At the LDA level, BaCaSb (space group P4/nmm) shows a computed VBM–CBM gap of 0.00 eV. At the GGA-PBEsol level, magnesium selenate (space group Pmn2<sub>1</sub>) shows a lowest zone-center optical phonon frequency (negative if imaginary) of 117.0 cm⁻¹, a direction-averaged optical dielectric constant of 3.106, an average lattice thermal conductivity at 300 K of 4.157 W/(m K), an isotropic average of the lattice thermal conductivity tensor at 300 K in the absence of isotopic disorder of 4.195 W/(m K) and an isotropically averaged refractive index n(λ → ∞) of 1.762. At the PET-MAD-S 1.6 (machine-learned potential) level, 2H delafossite cuprous aluminate shows a mean atomic volume of 9.9 Å^3/atom. Measurements on it find a volume of 9.99 Å³/atom (diffraction). At the r²SCAN level, Ba<sub>2</sub>Zn<sub>4</sub>Bi<sub>3</sub>P (space group C222) (under biaxial strain of +3% in the (001) plane, other dimensions fixed) (remark: doubtful) shows a density of states N(E) averaged over approximately E<sub>F</sub> ± 0.2 eV of 0.243 states/eV per atom and a strain energy per atom of 15.95 meV atom⁻¹.